First-principles data

| Compound | Space group | Functional | Bulk modulus [GPa] | measured |
|---|---|---|---|---|
| RbPbBr3 (rubidium lead tribromide) | Cmcm | r2SCAN+rVV10 | 21 | - |
| silver magnesium aluminum sulfide (AgMg2AlS4) | I-42m | DFT (r2SCAN) | 64 | - |
| Mn-Pt-Zn compound MnPt4Zn3 | I4/mmm | DFT (r2SCAN) | 190 | - |
| copper tin fluoride (CuSnF6) | P-1 | r2SCAN+rVV10 | 38 | - |
| silver niobium telluride (AgNb2Te4) | C2/m | r2SCAN+rVV10 | 62 | - |
| CaSnO3 | Pnma | r2SCAN+U | 166 | bulk modulus 163 GPa (high-pressure diffraction) |
| yttrium aluminum tungsten oxide (Y7Al24WO48) | C2 | DFT (r2SCAN) | 171 | - |
| RbCaBr3 (rubidium calcium bromide) | Pnma | r2SCAN+rVV10 | 20 | - |
| La11In8Ga12ZrO48 | F222 | DFT (r2SCAN) | 150 | - |
| Ag8Cd15Al8ReO32 | P1 | DFT (r2SCAN) | 99 | - |
| thorium aluminum carbide (ThAl4C4) | I4/m | DFT (r2SCAN) | 172 | - |
| Sc-Rh-Zn compound Sc2Rh3Zn | P-3m1 | DFT (r2SCAN) | 161 | - |